Computed values

HSE06 gives a neutral Cd antisite on the Mg site in MgCdZn2Se4 (P3m1, #156) (32-atom host supercell, chemical potentials taken from the elemental phases) a formation energy of 1.34 eV.
r2SCAN predicts that Ge substituting for Bi in BiNiF6 (R-3) (1 in 4) has an a of 5.133 angstrom, a cell length c of 14.24 angstrom, an average bond length at the dopant site (6 nearest neighbors) of 1.820 angstrom and a lattice volume change on a per-atom basis of -6.521 %.
PBEsol predicts that Pt at the Pd position in NdPdSb2 (P4/nmm, #129) (25% Pt doping) has an electronic DOS in a window of about ±0.4 eV centered on the Fermi energy of 1.887 states/eV per atom, a near-EF spin polarization of 68.24 % and a largest on-site spin moment of 3.253 μ_B.
SevenNet-0 (machine-learned potential) gives Co3Ga2Al2 (R-3m, #166) an average volume per atom of 13.0 A^3/atom.
r2SCAN predicts that HgZn2S3(110) surface (Cmc2_1, #36) (d_slab = 7.6 Å) has an electron affinity of 4.06 eV.
r2SCAN gives a neutral Co antisite on the Ru site in Ti3MoRuCo (P4mm, #99) (supercell size: 24 atoms) a mean outward relaxation of the nearest neighbours around the defect of -0.008 angstrom and a maximum atomic displacement in the host lattice of 0.045 angstrom.
HISS predicts that L12 PdCu3(311) surface (d_slab = 5.5 Å) (remark: doubtful) has an E_vac − EF of 4.35 eV.
r2SCAN+rVV10 predicts that a neutral Mo antisite on the W site (site 1 of 2) in W2MoTe6 (P3m1, #156) (supercell size: 36 atoms) has a mean outward relaxation of the nearest neighbours around the defect of -0.001 angstrom and a maximum atomic displacement in the host lattice of 0.007 angstrom.
PBEsol predicts that Mn at the Mg position in MgO2 (magnesium peroxide) (Pa-3, #205) (site fraction 1/16) has a calculated E_LUMO − E_HOMO of 1.318 eV.
PBEsol+DMFT predicts that the (100) surface of ScRhAu2 (I-4m2) (4.0 Å film) has a maximum dynamically screened moment of a d shell in the paramagnetic state of 0.063 μ_B, a largest instantaneous d-shell magnetic moment of 1.125 μ_B and a mass enhancement m*/m of 1.056.
rSCAN predicts that chalcopyrite-type zinc germanium phosphide has a calculated energy gap of 1.44 eV. Measurements on it find a band gap of 2.0 eV (single crystal, absorption edge and electroreflectance).
N12-SX predicts that a neutral Cd monovacancy in CdZnO2 (I-42d, #122) (supercell size: 32 atoms) (remark: doubtful) has a calculated largest eigenvalue gap in the neighborhood of the Fermi level of 0.967 eV.
PET-MAD-S 1.6+D3(BJ) (machine-learned potential) predicts that CsHg2TlTe4 (I222, #23) has an average volume per atom of 40.4 A^3/atom.
SCAN gives Hf at the Nb position (site 2 of 7) in Ti3Nb13 (Amm2, #38) (7.69% Hf doping) an electronic DOS in a window of about ±0.4 eV centered on the Fermi energy of 1.447 states/eV per atom.
HSE06 predicts that the (110) surface of RuIr2Co (P4/mmm) (3.8 Å film) (remark: doubtful: it includes the strain energy of another functional's geometry) has an E_surf of 2.89 J/m2.
HSE06 gives the (11-20) surface of RbNaTeBr6 (P312) (11.0 Å film) a calculated energy gap of 1.68 eV.
PBEsol+SOC gives RbGdO2 (R-3m, #166) a magnetic moment of 1.74 μB/atom.
TM gives Mn3Al3Si2Ge (Fmm2, #42) (remark: doubtful: the cell isn't fully relaxed) an average electron effective mass of 1.02 m_0.
PBEsol gives the (110) surface of MgCdSSe (P4/mmm) (8.2 Å film) an electronic DOS in a window of about ±0.2 eV centered on the Fermi energy of 0.057 states/eV per atom.
PBEsol predicts that Sr3Zn11 (C2/m, #12) has an electronic DOS in a window of about ±0.4 eV centered on the Fermi energy of 0.413 states/eV per atom.
AK13 gives BaY2O4 (barium yttrium oxide) (Fd-3m, #227) a mean electronic dielectric constant ε∞ of 3.441, a zero-frequency electronic refractive index (directional average) of 1.855 and a double refraction (ne − no) of 0.000.
PBEsol predicts that a neutral Hf monovacancy (4-fold site) in Hf5IrGa2 (Fmmm, #69) (32-atom host supercell, chemical potentials taken from the elemental phases) has a formation energy of 2.05 eV.
r2SCAN+D3(BJ)-ATM predicts that Au3Sn2Sb(100) surface (C2/c, #15) (d_slab = 10.2 Å) has an electronic DOS in a window of about ±0.2 eV centered on the Fermi energy of 0.291 states/eV per atom.
r2SCAN+D3(BJ) predicts that SiGeSb2Se6 (R3, #146) has a density ρ of 5.118 g/cm^3, an average nearest-neighbor distance of 2.435 angstrom, an a of 6.729 angstrom, a cell length c of 20.31 angstrom, a mean nearest-neighbour (NN) distance of silicon for a coordination number of 4 of 2.288 angstrom and a mean nearest-neighbour (NN) distance of germanium for a coordination number of 4 of 2.370 angstrom.
HSEsol predicts that a (0001)-oriented surface of NpCl3 (neptunium trichloride) (P6_3/m, #176) (d_slab = 10.5 Å) has a magnetic moment of 1.00 μB/atom.
r2SCAN gives a (010)-oriented surface of bowieite (rhodium(III) sulfide) (d_slab = 6.0 Å) an E_vac − EF of 5.53 eV.
N12-SX gives beta-SrCN2 (R-3m) a calculated largest eigenvalue gap in the neighborhood of the Fermi level of 4.374 eV and a calculated E_LUMO − E_HOMO of 4.374 eV.
r2SCAN gives a neutral N vacancy (site 2 of 4) in In3AlN4 (Pc) (32-atom cell, from the pure elements) a formation energy of 2.28 eV.
PBEsol gives Zr at the Mo position (site 2 of 2) in α-nickel molybdate (C2/m, #12) (site fraction 1/4) a calculated E_LUMO − E_HOMO of 0.108 eV and a calculated largest eigenvalue gap in the neighborhood of the Fermi level of 0.231 eV. In experiments on undoped NiMoO4 (C2/m), the optical gap is 2.81 eV (powder, UV-Vis diffuse reflectance).
r2SCAN predicts that the (110) surface of Cs2NaTiCl6 (Fm-3m) (14.6 Å film) has a largest on-site spin moment of 0.879 μ_B.
r2SCAN+rVV10 predicts that a neutral Se monovacancy (site 3 of 5) in Mo4SSe5Te2 (P1, #1) (24-atom host supercell, chemical potentials taken from the elemental phases) has a formation energy of 3.40 eV.
HSE06 predicts that the (100) surface of HgZn2SSe2 (I-4m2) (8.0 Å film) has a calculated energy gap of 1.92 eV.